Task: estimate the CHGNet 0.3.0 (machine-learned potential) result for fluorite-type LuH$_{2}$ (+0.5% biaxial strain parallel to (111)).
Answer: volume 10.6 Å³/atom
Experimentally, unstrained LuH2 (Fm-3m) has a volume of 10.62 Å³/atom (diffraction).

Q: What does Stillinger-Weber (force field) give for Zn3S2Te (P3m1)?
A: The volume is 22.9 Å³/atom.

Q: What does GGA-PBE give for TiNbGa$_{2}$ (Pmmm)?
A: The volume is 16.3 Å³/atom.

Task: estimate the GGA-PBE result for Sr2VNbO6 (P4/mmm).
Answer: volume 12.7 Å³/atom

Task: estimate the GGA-PBEsol result for LiIrAu (Imma) (under uniaxial strain of -3.6% in the [100] direction).
Answer: volume 16.9 Å³/atom

Q: What does MACE-MPA-0 (machine-learned potential) give for ScPb$_{2}$AsO$_{6}$ (P4/mmm)?
A: The volume is 13.1 Å³/atom.

Task: estimate the LDA result for BiScO$_{3}$ (P3m1).
Answer: volume 12.8 Å³/atom
Experiment gives BiScO3 (C2) a volume of 13.73 Å³/atom (diffraction).

Q: What does MACE-MPA-0 (machine-learned potential) give for ScAlO3 (C2/m)?
A: The volume is 11.6 Å³/atom.
Measurements on ScAlO3 (Pnma) find a volume of 9.30 Å³/atom (293 K, diffraction).